{"formula": "ordered Hf0.25Ti0.75Si0.75Ge0.25", "sg": "Pm, #6", "xc": "PET-OMAD-S (machine-learned potential)", "shear modulus (Hill average) [GPa]": 81.18, "Young's modulus (Hill average) [GPa]": 204.2, "Poisson's ratio (Hill average)": 0.258, "longitudinal speed of sound in a polycrystal [km/s]": 6.205, "transverse speed of sound in a polycrystal [km/s]": 3.545, "elastic Debye temperature [K]": 471.5}
{"formula": "cubic NbO3Sr", "xc": "PET-MAD-S 1.6 (machine-learned potential)", "shear modulus (Hill average) [GPa]": 85.51, "Young's modulus (Hill average) [GPa]": 221.4, "elastic constant C11 [GPa]": 362.4, "elastic constant C12 [GPa]": 88.44, "elastic constant C44 [GPa]": 61.77, "Poisson's ratio (Hill average)": 0.295}
{"formula": "Ga4Sb3P", "sg": "P-43m", "xc": "DFT (r2SCAN)", "shear modulus (Hill average) [GPa]": 38.15, "Young's modulus (Hill average) [GPa]": 94.43, "elastic constant C11 [GPa]": 97.39, "elastic constant C12 [GPa]": 41.31, "elastic constant C44 [GPa]": 46.88}
{"formula": "Ag6Cu6SbSn3", "sg": "Pmm2, #25", "xc": "MACE-MPA-0 (machine-learned potential)", "shear modulus (Hill average) [GPa]": 18.29, "Young's modulus (Hill average) [GPa]": 50.87, "Poisson's ratio (Hill average)": 0.391, "longitudinal speed of sound in a polycrystal [km/s]": 3.349, "transverse speed of sound in a polycrystal [km/s]": 1.419, "elastic Debye temperature [K]": 185.0}
{"formula": "PbWS4", "sg": "I41/a", "xc": "PET-OMAD-S (machine-learned potential)", "shear modulus (Hill average) [GPa]": 12.28, "Young's modulus (Hill average) [GPa]": 33.52, "elastic constant C11 [GPa]": 63.14, "elastic constant C12 [GPa]": 35.03, "elastic constant C13 [GPa]": 32.67, "elastic constant C33 [GPa]": 48.50}
{"formula": "Cd3BeSe3Te", "sg": "P3m1", "xc": "PET-OMAD-S (machine-learned potential)", "shear modulus (Hill average) [GPa]": 17.81, "Young's modulus (Hill average) [GPa]": 47.98, "elastic constant C11 [GPa]": 72.32, "elastic constant C12 [GPa]": 40.39, "elastic constant C13 [GPa]": 36.13, "elastic constant C33 [GPa]": 103.7}
{"formula": "InSrN", "sg": "P42/mmc", "case": "on the lattice of LiSrN", "xc": "PET-MAD-S 1.6 (machine-learned potential)", "shear modulus (Hill average) [GPa]": 70.64, "Young's modulus (Hill average) [GPa]": 180.7, "elastic constant C11 [GPa]": 312.9, "elastic constant C12 [GPa]": 115.6, "elastic constant C13 [GPa]": 90.62, "elastic constant C33 [GPa]": 132.9}
{"formula": "MnTe", "sg": "Fm-3m, #225", "xc": "MACE-MPA-0 (machine-learned potential)", "remark": "not the ground state", "shear modulus (Hill average) [GPa]": 25.93, "Young's modulus (Hill average) [GPa]": 65.30, "elastic constant C11 [GPa]": 91.19, "elastic constant C12 [GPa]": 22.14, "elastic constant C44 [GPa]": 21.39, "Poisson's ratio (Hill average)": 0.259, "experiment": "MnTe (F-43m): Young's modulus = 34 GPa (film, nanoindentation on the)"}
{"formula": "InO6Pb2V", "sg": "Amm2, #38", "xc": "PET-MAD-S 1.6 (machine-learned potential)", "shear modulus (Hill average) [GPa]": 26.00, "Young's modulus (Hill average) [GPa]": 70.00, "Poisson's ratio (Hill average)": 0.346, "longitudinal speed of sound in a polycrystal [km/s]": 3.751, "transverse speed of sound in a polycrystal [km/s]": 1.820, "elastic Debye temperature [K]": 250.8}
{"formula": "Ag9Pd5", "sg": "P3m1, #156", "xc": "PET-OMAD-S (machine-learned potential)", "shear modulus (Hill average) [GPa]": 44.53, "Young's modulus (Hill average) [GPa]": 120.4, "elastic constant C11 [GPa]": 203.4, "elastic constant C12 [GPa]": 117.1, "elastic constant C13 [GPa]": 88.33, "elastic constant C33 [GPa]": 223.6}
{"formula": "Ti3InN4", "sg": "Pm-3m", "case": "on the lattice of Zr3InN4", "xc": "SevenNet-l3i5 (machine-learned potential)", "shear modulus (Hill average) [GPa]": 62.54, "Young's modulus (Hill average) [GPa]": 157.9, "elastic constant C11 [GPa]": 156.5, "elastic constant C12 [GPa]": 87.64, "elastic constant C44 [GPa]": 93.21, "Poisson's ratio (Hill average)": 0.262}
{"formula": "CdMg6Se2Te5", "sg": "R3m, #160", "xc": "MACE-MPA-0 (machine-learned potential)", "shear modulus (Hill average) [GPa]": 13.43, "Young's modulus (Hill average) [GPa]": 36.14, "elastic constant C11 [GPa]": 60.63, "elastic constant C12 [GPa]": 29.91, "elastic constant C13 [GPa]": 25.53, "elastic constant C33 [GPa]": 67.01}
{"formula": "TaRu2Ag", "sg": "Fm-3m", "xc": "SevenNet-l3i5 (machine-learned potential)", "shear modulus (Hill average) [GPa]": 37.99, "Young's modulus (Hill average) [GPa]": 108.1, "elastic constant C11 [GPa]": 271.0, "elastic constant C12 [GPa]": 212.6, "elastic constant C44 [GPa]": 45.30, "Poisson's ratio (Hill average)": 0.422}
{"formula": "wurtzite AlP", "sg": "P63mc, #186", "xc": "PET-MAD-S 1.6 (machine-learned potential)", "shear modulus (Hill average) [GPa]": 48.27, "Young's modulus (Hill average) [GPa]": 121.0, "elastic constant C11 [GPa]": 152.3, "elastic constant C12 [GPa]": 54.33, "elastic constant C13 [GPa]": 36.70, "elastic constant C33 [GPa]": 175.6}
{"formula": "Ca3GeP", "sg": "Pm-3m, #221", "xc": "SevenNet-0 (machine-learned potential)", "shear modulus (Hill average) [GPa]": 22.66, "Young's modulus (Hill average) [GPa]": 57.38, "elastic constant C11 [GPa]": 95.15, "elastic constant C12 [GPa]": 13.75, "elastic constant C44 [GPa]": 14.98, "Poisson's ratio (Hill average)": 0.266}
{"formula": "InGaPSb", "sg": "R3m", "case": "at 3 GPa", "xc": "optB88-vdW", "shear modulus (Hill average) [GPa]": 29.46, "Young's modulus (Hill average) [GPa]": 76.67, "elastic constant C11 [GPa]": 110.7, "elastic constant C12 [GPa]": 45.08, "elastic constant C13 [GPa]": 37.13, "elastic constant C33 [GPa]": 119.1}
{"formula": "CSiTiW", "sg": "R3m, #160", "xc": "PET-MAD-S 1.6 (machine-learned potential)", "shear modulus (Hill average) [GPa]": 96.22, "Young's modulus (Hill average) [GPa]": 249.1, "elastic constant C11 [GPa]": 297.2, "elastic constant C12 [GPa]": 123.2, "elastic constant C13 [GPa]": 156.8, "elastic constant C33 [GPa]": 367.9}
{"formula": "Cu2O4Sn", "sg": "I-42m, #121", "xc": "SevenNet-l3i5 (machine-learned potential)", "remark": "doubtful: it relaxed to a cell whose proportions differ from the given one's by over 8%", "shear modulus (Hill average) [GPa]": 16.90, "Young's modulus (Hill average) [GPa]": 46.36, "elastic constant C11 [GPa]": 171.5, "elastic constant C12 [GPa]": 100.4, "elastic constant C13 [GPa]": 51.86, "elastic constant C33 [GPa]": 36.60}
{"formula": "CuAu-ordered In0.5Ga0.5P", "xc": "DFT (PBEsol)", "shear modulus (Hill average) [GPa]": 40.42, "Young's modulus (Hill average) [GPa]": 102.8, "elastic constant C11 [GPa]": 137.0, "elastic constant C12 [GPa]": 31.64, "elastic constant C13 [GPa]": 56.92}
{"formula": "SnSi2Ge3", "sg": "P3m1", "xc": "PET-OMAD-S (machine-learned potential)", "shear modulus (Hill average) [GPa]": 33.75, "Young's modulus (Hill average) [GPa]": 86.08, "elastic constant C11 [GPa]": 113.7, "elastic constant C12 [GPa]": 38.58, "elastic constant C13 [GPa]": 36.00, "elastic constant C33 [GPa]": 125.8}
{"formula": "Pt6GeSi2", "sg": "P-6", "xc": "PET-OMAD-S (machine-learned potential)", "shear modulus (Hill average) [GPa]": 45.65, "Young's modulus (Hill average) [GPa]": 128.0, "elastic constant C11 [GPa]": 283.9, "elastic constant C12 [GPa]": 228.0, "elastic constant C13 [GPa]": 181.4, "elastic constant C33 [GPa]": 238.4}
{"formula": "MoSi6W2", "sg": "Fmmm, #69", "xc": "PET-OMAD-S (machine-learned potential)", "shear modulus (Hill average) [GPa]": 166.1, "Young's modulus (Hill average) [GPa]": 394.8}
{"formula": "ordered Hg0.5Zn0.5S0.5Se0.5", "sg": "P3m1, #156", "xc": "DFT (r2SCAN)", "shear modulus (Hill average) [GPa]": 20.46, "Young's modulus (Hill average) [GPa]": 55.19, "elastic constant C11 [GPa]": 86.60, "elastic constant C12 [GPa]": 47.37, "elastic constant C13 [GPa]": 41.78}
{"formula": "Cu3Ni3Sn2", "sg": "Pmm2, #25", "xc": "MACE-MPA-0 (machine-learned potential)", "shear modulus (Hill average) [GPa]": 47.14, "Young's modulus (Hill average) [GPa]": 126.3, "Poisson's ratio (Hill average)": 0.340, "longitudinal speed of sound in a polycrystal [km/s]": 4.593, "transverse speed of sound in a polycrystal [km/s]": 2.262, "elastic Debye temperature [K]": 316.7}